Calculated properties

formula & symmetry & system & functional & remark & result & measured \\
\hline
Mn2SiGe & P21, no. 4 & sheared by +1.12% between the [100] and [010] axes & PBE & - & total magnetic moment per atom 0.50 μ_B/atom & unstrained MnSi0.5Ge0.5 (alloy, B20 cubic chiral, P213): saturation moment per atom 0.5 μB (high-field magnetization) \\
Ga2AlAs3 & Imm2 & +0.8% uniaxial strain along [010] & GFN1-xTB (tight binding) & - & strain energy per atom 0.362 meV/atom; uniaxial stress (+ tensile, − compressive) 0.611 GPa & - \\
TaN & P-62m & - & PW91 & - & electronic density of states at the Fermi level N(EF) 0.090 states/eV per atom & - \\
nitratine (sodium nitrate) & - & -0.75% biaxial strain parallel to (0001) & PBEsol & - & strain energy per atom 0.421 meV/atom; mean in-plane stress σ∥ (positive = tensile) -0.486 GPa & - \\
RhCo11 & Pmm2, no. 25 & +1.5% biaxial strain parallel to (100) & MACE-MPA-0 (machine-learned potential) & - & strain energy per atom 5.674 meV/atom; mean in-plane stress σ∥ (positive = tensile) 5.292 GPa & - \\
Cs2MnS2 & Ibam, no. 72 & uniaxially strained by -2% along [001] & PET-OMat-S+D3(BJ) (machine-learned potential) & - & strain energy per atom 1.825 meV/atom; uniaxial stress (+ tensile, − compressive) -0.924 GPa & - \\
WVO4 & Cmmm & - & PBE & not the ground state & total magnetic moment per atom 0.33 μ_B/atom & - \\
1T-hafnium diselenide & P-3m1, no. 164 & - & r2SCAN+rVV10 & - & atomic volume 25.2 Å3/atom & - \\
Sr2HfPbO6 & P4/m, no. 83 & - & SevenNet-l3i5 (machine-learned potential) & - & atomic volume 14.6 Å3/atom & - \\
Al4AsSb3 & P3m1, no. 156 & - & PET-MAD-S 1.6 (machine-learned potential) & - & elastic stiffness constant C44 24.56 GPa & - \\
Ni2GeSi & Pmc21 & +3% biaxial strain in the (001) plane & SevenNet-l3i5 (machine-learned potential) & - & atomic volume 13.1 Å3/atom & - \\
Ag3NiB2O6 & P21/c, no. 14 & - & PBE+U & - & a 5.244 Å; lattice parameter b 6.436 Å; c 9.916 Å; β angle of the conventional unit cell 121.1 degrees & - \\
Sn3Pb3Si2 & P3m1, no. 156 & - & PET-MAD-S 1.6 (machine-learned potential) & - & atomic volume 33.4 Å3/atom & - \\
LiNaClBr & R3m, no. 160 & -1.5% biaxial strain parallel to (0001) & PBE+D3 & - & computed electronic band gap 4.56 eV & - \\
GaAl3O6 & R3, no. 146 & +0.8% biaxial strain parallel to (0001) & PBE & - & atomic volume 9.2 Å3/atom & - \\
KBiCl4 & - & 2D form, constrained to the AgBiCl4 lattice & r2SCAN & - & computed smallest valence-to-conduction band gap at the same k-point 3.418 eV & - \\
Ru7Co & P4/mmm, no. 123 & uniaxially strained by -0.8% along [001] & GFN1-xTB (tight binding) & - & atomic volume 13.5 Å3/atom & - \\
Mo2CuNiAl8 & P4/mmm & - & EAM (force field) & - & atomic volume 20.0 Å3/atom & - \\
SnWO5 & I4mm, no. 107 & under 3 GPa & PBEsol & - & atomic volume 18.2 Å3/atom & - \\
SnGeO4 & P2/c, no. 13 & - & PBEsol & - & lowest zone-center optical phonon frequency (negative if imaginary) 146.5 cm⁻¹; mean high-frequency relative permittivity 4.751; directionally averaged long-wavelength refractive index 2.180 & - \\
GaAl4P4As & R3m, no. 160 & under 8 GPa & PBEsol & - & me* 0.31 mₑ & - \\
MnCuP & P-62m & - & PBE & - & density of states within about 0.2 eV of the Fermi energy 0.625 states/eV per atom; degree of spin polarisation around EF -0.22 %; largest local spin magnetic moment μ_spin 2.627 μB & - \\
SrCd3Se4 & Pm-3m, no. 221 & - & PET-OMat-S (machine-learned potential) & - & GH 26.77 GPa; Young's modulus E in the Hill approximation 68.78 GPa; elastic stiffness constant C11 101.3 GPa; elastic stiffness constant C12 29.09 GPa; elastic stiffness constant C44 21.87 GPa & - \\
In6NP2As3 & P3m1, no. 156 & - & PBEsol & - & formation energy from the elements -0.06 eV per atom & - \\